DFT results

1. YAgOSe in R-3m, #166: DFT-HSE06 calculated E_g 1.58 eV
2. SrGeO3 in Pm-3m, Zr substituting for Sr, 1 in 8: DFT-HSE06 calculated maximum gap around the Fermi energy 2.094 eV, calculated highest occupied to lowest unoccupied eigenvalue gap 0.000 eV [observed: undoped SrGeO3 (cubic perovskite, Pm-3m): band gap 2.7 eV]
3. Sr4Ag (101) surface in I4/m, #87, d_slab = 11.2 Å: HSE12s (remark: doubtful: it includes the strain energy of another functional's geometry) E_surf 0.45 J m⁻²
4. post-perovskite CaSnO3 (110) surface, d_slab = 6.0 Å: DFT-r2SCAN E_surf 1.43 J m⁻²
5. TiAl5 (010) surface in Cmmm, #65, d_slab = 12.5 Å: BEEF-vdW density of states N(E) averaged over approximately E_F ± 0.2 eV 0.485 states/eV per atom
6. Ba4SrB3N6 in Im-3m, neutral Ba vacancy, 28-atom cell, from the pure elements: DFT-HSE06 (remark: doubtful: it includes the strain energy of another functional's geometry) E_f -0.97 eV
7. ScAgPtO4 in Imma, #74, neutral vacant O site (next to 1 Ag, 1 Pt and 2 Sc), 28-atom supercell, elemental reference states: r²SCAN+D3(BJ) E_f 2.75 eV
8. Cu8TiPt2 in Cm, #8: PET-OMat-S (machine-learned potential) transverse sound velocity v_t of the polycrystalline aggregate 2.151 km s⁻¹, Debye characteristic temperature from elastic data 306.4 K
9. SrGe, film, in (001) orientation,, about 10 Å thick, with yttrium in place of the outermost strontium: DFT-r2SCAN calculated E_g 0.00 eV
10. La8GeTe4S3 in R-3m, #166, neutral Te self-interstitial, 32-atom simulation cell: rev-vdW-DF2 density of states N(E) averaged over approximately E_F ± 0.4 eV 0.388 states/eV per atom
11. InGa4P2Sb3 in Cm, #8, S incorporated on the Sb sublattice (next to 2 Ga and 2 In), on 1 of 9 sublattice sites: DFT (LDA) density of states N(E) averaged over approximately E_F ± 0.4 eV 0.160 states/eV per atom
12. HfTi2Ni2Si3 in Pm, #6, neutral Hf-on-Ni antisite defect (3-fold site), 32-atom simulation cell: DFT-r2SCAN density of states N(E) averaged over approximately E_F ± 0.4 eV 0.670 states/eV per atom
13. Cr16Si2Al9 in Fmm2, #42, large pair separation: DFT (LDA) (remark: doubtful: it includes the strain energy of another functional's geometry) pairwise interaction energy ΔE_int (positive = repulsive) 0.099 eV
14. Sc4PtIn3 in P4/mmm, #123: MACE-MPA-0 (machine-learned potential) (remark: without LO-TO splitting) highest optical phonon frequency at Γ 210 cm-1
15. GaCl in C2/m, #12, isolated sheet, 2-layer slab: r²SCAN+D4 electron affinity 3.87 eV
16. ScZrS in P4/nmm: DFT-PBEsol bulk modulus 86 GPa
17. CoPTe (001) surface in P213, #198, d_slab = 11.5 Å: DFT (LDA) (remark: doubtful: it includes the strain energy of another functional's geometry) E_surf 1.17 J m⁻²
18. Sr2GeO4 in P21/c, #14, Si incorporated on the O sublattice (site 3 of 4), on 1 of 16 sublattice sites: DFT-r2SCAN energy of substitution 7.31 eV
19. Ca3Ir2Zn3 in Cmcm, #63: r²SCAN+SOC density of states N(E) averaged over approximately E_F ± 0.4 eV 0.384 states/eV per atom
20. ScBi3S6 in P21/m, #11, neutral vacant Sc site, 40-atom supercell, elemental reference states: DFT (LDA) (remark: doubtful: it includes the strain energy of another functional's geometry) E_f 7.22 eV
21. ZrCrAlC (11-20) surface in P-6m2, #187, d_slab = 4.6 Å: DFT-PBEsol calculated E_g 0.00 eV
22. Rb2AuCl (10-10) surface in R-3m, #166, d_slab = 5.4 Å: DFT-r2SCAN E_surf 0.21 J m⁻²
23. Pd6AlSn2 (10-10) surface in P-62m, #189, d_slab = 18.2 Å: DFT-r2SCAN density of states N(E) averaged over approximately E_F ± 0.2 eV 0.310 states/eV per atom
24. PdAu4Ag4 in I4/mmm, #139, Pt incorporated on the Ag sublattice, on 1 of 12 sublattice sites: r²SCAN+SOC density of states N(E) averaged over approximately E_F ± 0.4 eV 0.291 states/eV per atom